Simulation summary

Calculations on SrEu₂Cd₈Sn₃ [Pnnm] with PBE+U yield a length of lattice vector a of 11.02 Å, a lattice parameter b of 14.29 Å and a length of lattice vector c of 4.859 Å. With r2SCAN, we obtain for NiMn [P4/mmm] (uniaxially strained by -0.75% along [001]) a calculated energy band gap of 0.00 eV. As measured, unstrained NiMn (L1_0, P4/mmm) has a band gap of 0 eV (a metal, no gap). With Tersoff (force field), we obtain for SiGe [P-6m2] (+1% uniaxial strain along [11-20]) (remark: without LO-TO splitting) a top zone-centre optical mode of 501 cm-1. Measurements on Si0.5Ge0.5 (diamond-type random alloy, Fd-3m) find a highest zone-centre phonon of 490 cm⁻¹ (film, 300 K, Raman scattering). With r2SCAN, we obtain for CuIn [R3̄m] (remark: doubtful: it includes the strain energy of another functional's geometry) a relative total energy (P3m1 phase taken as zero) of -47.56 meV/atom. Calculations on CuSe [Fm3̄m] with SCAN (remark: doubtful: it includes the strain energy of another functional's geometry) yield a formation energy per atom of -0.07 eV per atom. Experimentally, CuSe (α, P63/mmc) has a formation enthalpy of -39.5 kJ/mol (298.15 K, direct synthesis calorimetry). With AM05, we obtain for ZrSiC₂ [P6₃mc] a formation energy per atom of 0.02 eV per atom. Calculations on Hg₃S₂Se [Cm] with Stillinger-Weber (force field) yield a cell volume per atom of 26.1 Å^3/atom. With r2SCAN, we obtain for Ga₃AsSb₂ [Imm2] ([010], [001] shear strain component = +3.6%) a calculated energy band gap of 0.30 eV. Calculations on zinc-blende AlAs [F-43m] (-1.5% biaxial strain in the (001) plane) with PBE yield a cell volume per atom of 23.2 Å^3/atom. In the lab, unstrained AlAs (F-43m) shows a volume of 22.67 Å³/atom (diffraction). With r²SCAN+rVV10, we obtain for WMoS2Te2 [P-6m2] a formation energy per atom of -0.49 eV per atom. With HSE06@PBE, we obtain for CaCd₃Zn₂S₆ [P3m1] a calculated energy band gap of 2.44 eV. With r2SCAN, we obtain for BaCd2P2 [P-3m1] a cell volume per atom of 25.7 Å^3/atom. With PBEsol, we obtain for GeSi₃O₈ [P321] a cell volume per atom of 16.3 Å^3/atom. Calculations on SnGeSSe3 [Pm] (+2.4% biaxial strain in the (001) plane) with PBE+D3(BJ) yield a strain energy per atom of 8.946 meV/atom and a half-trace of the in-plane stress tensor (compression negative) of 2.494 GPa. With SevenNet-0 (machine-learned potential), we obtain for CuMnO2 [P-1] (+3% uniaxial strain along [001], other dimensions held) a strain energy per atom of 9.832 meV/atom and a uniaxial tensile stress (negative in compression) of 8.788 GPa. Calculations on Fe4Ta2O9 [P-3c1] (+1.5% biaxial strain in the (0001) plane) with MACE-MPA-0 (machine-learned potential) yield a cell volume per atom of 12.0 Å^3/atom.